Y₂SeO₆ (space group I-42m, tetragonal), -2% biaxial strain parallel to (110) / DFT (PBEsol) / volume per atom: 13 Å^3/atom
TaCsCl₆ (space group R-3, rhombohedral) / DFT (PBEsol) / volume per atom: 32 Å^3/atom
ZrTaCr₂C₄ (space group P2/m, monoclinic) / r2SCAN meta-GGA (remark: not the ground state) / volume per atom: 11 Å^3/atom
CoRu₅Ta₂ (space group P4/mmm, tetragonal), -1.5% biaxial strain parallel to (100) / PET-OMat-S (machine-learned potential) / volume per atom: 14 Å^3/atom
ordered Zn₀.₅Hg₀.₅S₀.₂₅Se₀.₇₅ (space group R3m, rhombohedral) / DFT (PBEsol) / volume per atom: 25 Å^3/atom
GaMnCu₂Se₄ (space group I-42m, tetragonal) / DFT (PBEsol) / volume per atom: 21 Å^3/atom
In₂CuLiSe₂S₂ (space group C2, monoclinic) / r2SCAN-L / volume per atom: 24 Å^3/atom
Kr (space group P63/mmc) / PBEsol+D3(BJ) / volume per atom: 45 Å^3/atom
PdSe₂F₂ (space group P-1, triclinic) / rev-vdW-DF2 / volume per atom: 19 Å^3/atom
Al₂PtCo₃Ir₂ (space group Pmmm, orthorhombic), -0.5% biaxial strain parallel to (001) / PET-OMat-S (machine-learned potential) / volume per atom: 13 Å^3/atom
6H-Ta₂Ba₄O₉ (space group P6₃/m, hexagonal), at 8 GPa / optPBE-vdW / volume per atom: 17 Å^3/atom [measured: Ta2Ba4O9 (P63/m) at ambient pressure: volume = 17.83 Å³/atom (diffraction)]
Al₇As₅Sb₂ (space group R3m, rhombohedral) / r2SCAN meta-GGA / volume per atom: 25 Å^3/atom
alpha-Ga₄GeO₈, uniaxial strain ε = +3% along [010] / r2SCAN meta-GGA / volume per atom: 11 Å^3/atom [measured: unstrained Ga4GeO8 (C2/m): volume = 10.84 Å³/atom (diffraction)]
SnZrTe₁₀ (space group Amm2, orthorhombic), at 4 GPa / r2SCAN+rVV10 / volume per atom: 30 Å^3/atom
Ti₂MgC (space group R-3m, rhombohedral) / DFT (PBEsol) / volume per atom: 15 Å^3/atom
ZnNi₂Sc₂ (space group Immm, orthorhombic), -0.75% biaxial strain parallel to (010) / DFT (PBEsol) / volume per atom: 15 Å^3/atom
ordered Hf₀.₅Zr₀.₅V₃N₄ (space group Fmmm, orthorhombic) / r2SCAN meta-GGA / volume per atom: 10 Å^3/atom
Au₈V₃Ta (space group Immm, orthorhombic) / DFT (PBEsol) (remark: doubtful) / volume per atom: 16 Å^3/atom
CoZrSi (space group Pnma, orthorhombic), +2.4% biaxial strain parallel to (010) / SevenNet-0 (machine-learned potential) / volume per atom: 15 Å^3/atom
ZnMg₅SSe₅ (space group R3, rhombohedral) / DFT-LDA / volume per atom: 24 Å^3/atom
ordered W₀.₅Mo₀.₅S₀.₅Se₁.₅ (space group P2₁/m, monoclinic) / GFN1-xTB (tight binding) (remark: doubtful: it relaxed to a cell whose proportions differ from the given one's by over 8%) / volume per atom: 19 Å^3/atom
ordered Ba₀.₅Sr₀.₅WO₄ (space group I-4, tetragonal) / PET-MAD-S 1.6 (machine-learned potential) / volume per atom: 16 Å^3/atom
AgAsSeS (space group R3m, rhombohedral) / r2SCAN meta-GGA / volume per atom: 20 Å^3/atom
AlMn₂B₂ MAB phase, -1.2% biaxial strain parallel to (100) / DFT (PBEsol) / volume per atom: 9 Å^3/atom [measured: unstrained AlMn2B2 (Cmmm): volume = 9.35 Å³/atom (diffraction)]